* Ba₆Al₄(B₆O₁₃)(B₆O₁₄)(BO₃)₂ (space group P1̄), on the r2SCAN structure: r²SCANh calculated minimum vertical gap between the valence and conduction bands 6.00 eV
* SrGa2S4 (space group Fddd), on the r2SCAN structure: mBJ calculated minimum vertical gap between the valence and conduction bands 4.10 eV
* erbium orthovanadate (ErVO₄) (space group I4₁/amd): r²SCANh (remark: 4f levels left out) calculated minimum vertical gap between the valence and conduction bands 4.25 eV
* potassium tantalate (KTaO₃) (space group Pm3̄m), on the r2SCAN structure: G0W0 from r²SCAN calculated minimum vertical gap between the valence and conduction bands 4.69 eV [experiment: smallest direct gap = 4.15 eV (295 K, spectroscopic ellipsometry)]